TaNi7 (C2/m), ferromagnetic configuration | r²SCAN | net magnetic moment μ 0.26 Bohr magnetons per atom
VCo2PdN (P4/mmm) | MGGAC | net magnetic moment μ 0.89 Bohr magnetons per atom
Mn12Ge5 (R32) | BEEF-vdW (remark: doubtful) | net magnetic moment μ 1.03 Bohr magnetons per atom
PdPt2Ni8 (C2/m) | PBEsol | net magnetic moment μ 0.58 Bohr magnetons per atom
Ba3MnBi2O9 (P-3m1) | HSEsol | net magnetic moment μ 0.22 Bohr magnetons per atom
Mn2ZnGa (P4/mmm) | WC | net magnetic moment μ 1.29 Bohr magnetons per atom
CoFe7 (Fm-3m) | TM | net magnetic moment μ 2.51 Bohr magnetons per atom
TlNiAlF6 (P312), +3.6% biaxial strain in the (0001) plane | r²SCAN | net magnetic moment μ 0.22 Bohr magnetons per atom
NpSi (P21/m), ε_biax = +4.5% in the (100) plane | HSE06 | net magnetic moment μ 0.00 Bohr magnetons per atom
CdGd3O (R-3m), -3% uniaxial strain along [0001] | HISS | net magnetic moment μ 0.00 Bohr magnetons per atom
fergusonite GdNbO4, ε_[010] = -1%, uniaxial | PBEsol | net magnetic moment μ 1.17 Bohr magnetons per atom
Cs2MoF6 (P-3m1) | LDA | net magnetic moment μ 0.22 Bohr magnetons per atom
BeMn3Te4 (P-4m2) | EV93 (remark: not the ground state) | net magnetic moment μ 1.87 Bohr magnetons per atom
FePbTeO6 (P-31m) | mBEEF | net magnetic moment μ 0.25 Bohr magnetons per atom
Ti2Ni5 (R-3m) | r²SCAN | net magnetic moment μ 0.34 Bohr magnetons per atom
MnFe2Si (P4/mmm), spins parallel | r2SCAN-L | net magnetic moment μ 0.75 Bohr magnetons per atom [measured: MnFe2Si (Fm-3m): saturation moment per atom = 0.55 μB (polycrystal, 3 K, vibrating sample magnetometry)]
WCo2Ni (I-4m2) | r2SCAN-L | net magnetic moment μ 0.41 Bohr magnetons per atom
CuSnF6 (I4/m) | optB88-vdW | net magnetic moment μ 0.12 Bohr magnetons per atom
Heusler TaCo2Al, ε_biax = -2% in the (110) plane | vdW-DF-cx | net magnetic moment μ 0.38 Bohr magnetons per atom [measured: unstrained TaCo2Al (L2_1, Fm-3m): saturation moment per atom = 0.375 μB]
Mn2Co4SiGe (P4/mmm), ε_biax = -2% in the (001) plane | PBEsol+SOC | net magnetic moment μ 1.25 Bohr magnetons per atom
CsMnRuO6 (P-31m) | PBEsol (remark: doubtful) | net magnetic moment μ 0.20 Bohr magnetons per atom
FeAu9Zn2 (P4/mmm) | MS-B86bl | net magnetic moment μ 0.27 Bohr magnetons per atom
TiCrAs2 (Pmc21) | MS-B86bl | net magnetic moment μ 0.61 Bohr magnetons per atom
Ta2Mo5Co (Pmmm), fixed W2Mo5Co cell | HSE06 | net magnetic moment μ 0.23 Bohr magnetons per atom
MnRuPtGa (R3m) | PBEsol | net magnetic moment μ 0.00 Bohr magnetons per atom
FePd2Cu (I4/mmm), ↑↓↑↓ spin order | LDA | net magnetic moment μ 0.00 Bohr magnetons per atom
Mn2FeNi2CoAl2 (P-4m2) | TM | net magnetic moment μ 1.12 Bohr magnetons per atom
CrAu3 (P63/mmc), spins 90° spiral | optB86b-vdW | net magnetic moment μ 0.00 Bohr magnetons per atom
W2V2S5Te3 (P3m1) | r2SCAN+D3(BJ) | net magnetic moment μ 0.15 Bohr magnetons per atom
VTiNbS6 (Cm), [010] axis strained by -2.25%, remaining dimensions unchanged | HSE06+D3(BJ) | net magnetic moment μ 0.22 Bohr magnetons per atom
CoC4N2H4I2 (Cmmm) | rev-vdW-DF2 | net magnetic moment μ 0.08 Bohr magnetons per atom
WIrNi2 (I4/mmm), fixed WCoNi2 cell | LDA | net magnetic moment μ 0.00 Bohr magnetons per atom